{"formula": "rock-salt ScAs", "xc": "DFT-LDA", "volume [Å³ per atom]": 19.2, "measured": "volume = 20.39 Å³/atom (diffraction)"}
{"formula": "intermetallic CuAl3", "sg": "Pm-3m", "xc": "DFT-LDA", "volume [Å³ per atom]": 14.4}
{"formula": "Cu", "sg": "Fm-3m", "case": "+1.5% biaxial strain in the (001) plane", "xc": "MEAM (force field)", "volume [Å³ per atom]": 11.9, "measured": "unstrained Cu (Fm-3m): volume = 11.81 Å³/atom (diffraction)"}
{"formula": "ScAlN2", "sg": "P3m1", "xc": "PET-OMAD-S (machine-learned potential)", "volume [Å³ per atom]": 12.3}